Computed values

Calculations on strontium nitride (C2/m, no. 12) (ε_[100] = -3%, uniaxial) with PET-OMat-S (machine-learned potential) yield a strain energy per atom of 3.016 meV/atom and a σ_uniaxial (tensile > 0) of -1.436 GPa.

In the lab, SeO2 (P42/mbc) shows a volume of 14.58 Å³/atom (139 K, diffraction). Calculations on SeO2 (Fm-3m) with optB88-vdW yield a V/N of 11.6 Å3/atom.

Calculations on HgCd5S4Se2 (P3m1, no. 156) with HSE06 yield a V/N of 26.8 Å3/atom.

Calculations on AlIn3GaN5 (R3m, no. 160) (-2.25% axial strain along [11-20] at fixed cross-section) with PBEsol yield a strain energy per atom of 5.615 meV/atom and a σ_uniaxial (tensile > 0) of -5.961 GPa.

Calculations on FeCe2Ge4 (Amm2, no. 38) (ε_[100] = -1%, uniaxial) with PBEsol yield a V/N of 19.3 Å3/atom.

With MACE-MPA-0 (machine-learned potential), we obtain for Co2PtAl4 (Imm2) an isotropic shear modulus μ (Hill approximation) of 24.39 GPa, a Hill-averaged Young's modulus of 68.70 GPa, a Hill-averaged Poisson ratio of 0.408, an isotropic aggregate VP of 4.643 km/s, a speed of sound (shear waves, polycrystal) of 1.826 km/s and a Debye temperature (elastic) of 257.8 K.

Calculations on Hf2UO6 (C2/m, no. 12) with PBEsol yield a ρ_calc of 9.240 g/cm³, a mean nearest-neighbour distance of 2.036 angstrom, a lattice parameter along the a axis of 10.53 angstrom, a b-axis length of 3.870 angstrom, a unit-cell edge length c of 7.036 angstrom and a conventional unit-cell parameter β of 120.0 °.

With HSE06+BSE, we obtain for TiP2O6F2 (P-3) (at 0.5 GPa) a ground-state direct-exciton binding energy of 1.394 eV, a spectral position of the lowest-energy bright exciton of 3.593 eV and a refractive index at 589 nm including excitonic effects of 1.921.

With HSE06, we obtain for Bi2Zn4CsAs (P4/mmm, no. 123) a DOS near EF (about ±0.2 eV) of 0.128 states/eV per atom.

With r²SCAN, we obtain for a nanosheet of ScInSnTe4 an E_form of -0.68 eV atom⁻¹.

Calculations on C4H4I2 (P-1, no. 2) with r2SCAN+D4 (remark: doubtful) yield a reciprocal of the direction-averaged inverse hole effective mass of 2.862 m_e.

Calculations on C22H14N2 (P21/c) (at 1 GPa) with HSE06+D3 yield a computed smallest direct gap of 2.844 eV.

Calculations on Pt2CoTi2Si4 (P-3m1, no. 164) with HSE06 yield an E_form of -0.66 eV atom⁻¹.

Calculations on δ-Ni2Al3 with rSCAN yield a DOS near EF (about ±0.2 eV) of 0.240 states/eV per atom.

With PBEsol+D3(BJ), we obtain for La2Cs2SSe3 (P3m1, no. 156) a V/N of 32.6 Å3/atom.

Calculations on C7H4F2Se (P21/m, no. 11) with r2SCAN+D3(BJ) yield a lowest zone-centre optic mode frequency (negative when imaginary) of 24.21 cm-1.

With HSE06, we obtain for Ni2La3 (I4/mmm, no. 139) an E_form of -0.16 eV atom⁻¹.

With PBEsol+DMFT, we obtain for AlSn5Co6 (Cmmm, no. 65) ((010) biaxial strain, ε = +1.2%) a largest long-lived d-shell local moment in the paramagnetic state of 0.393 μB, a maximum instantaneous local moment of a d shell of 1.367 μB and a ratio of the quasiparticle effective mass to the band mass of 1.710.

With PET-OMAD-S (machine-learned potential), we obtain for Ga4ScY3 (Im-3m, no. 229) a bulk modulus B0 of 70 GPa.

Experimentally, BiNbO4 (P-1) has a = 5.538, b = 7.618, c = 7.932 Å (single crystal, single-crystal X-ray diffraction, on the paper's own axes). Experimentally, unstrained BiNbO4 (phase not stated) has a density of 7.297 g/cm³ (from XRD lattice parameters). With r²SCAN, we obtain for triclinic bismuth niobate ((010) biaxial strain, ε = -1%) a lattice parameter along the a axis of 5.492 angstrom, a b-axis length of 7.694 angstrom, a unit-cell edge length c of 7.861 angstrom, a ρ_calc of 7.479 g/cm³, a mean nearest-neighbour distance of 1.983 angstrom and a minimum first-shell coordination distance d_min of O of 1.855 angstrom.

With r²SCAN, we obtain for Zn2Cd3Se3Te2 (Cm, no. 8) a lattice parameter along the a axis of 22.56 angstrom, a b-axis length of 4.317 angstrom, a unit-cell edge length c of 6.097 angstrom, a ρ_calc of 5.569 g/cm³, a mean nearest-neighbour distance of 2.574 angstrom and a conventional unit-cell parameter β of 105.4 °.

Calculations on TiPtS2Se2 (P-3m1) with rVV10 yield a lowest zone-centre optic mode frequency (negative when imaginary) of 33.82 cm-1.

With r²SCAN, we obtain for Al2GaAs3 (P3m1, no. 156) a V/N of 22.8 Å3/atom.

Measurements on unstrained AgC2N3 (Pnma) find a volume of 14.53 Å³/atom (diffraction). With PBEsol, we obtain for silver dicyanamide (Pnma, no. 62) ((100) biaxial strain, ε = -1.2%) a V/N of 14.7 Å3/atom.